First-principles data

ReTe2 (space group Pa-3) by rev-vdW-DF2 → atomic volume 23.3 Å3/atom
3C-SiC (space group F-43m) by PBE → atomic volume 10.5 Å3/atom [expt.: volume 10.35 Å³/atom (diffraction)]
fcc iridium by PBE → atomic volume 14.5 Å3/atom [expt.: volume 14.15 Å³/atom (diffraction)]
monoclinic In2Cu3ScO6 (space group #12), +1.6% biaxial strain in the (001) plane by PET-OMat-S (machine-learned potential) → atomic volume 14.2 Å3/atom
orthorhombic MoW3Se8 (space group #44), -0.75% biaxial strain in the (010) plane by PBE+D3(BJ) → atomic volume 19.6 Å3/atom
rhombohedral In2PSb (space group #160), at 8 GPa by PBE → atomic volume 27.7 Å3/atom
orthorhombic Sn2CuAg5 (space group #25), -1.5% uniaxial strain along [100] by PBEsol → atomic volume 17.4 Å3/atom
Li2PbNAs (space group P4/mmm), +1% biaxial strain in the (001) plane by optB88-vdW → atomic volume 17.3 Å3/atom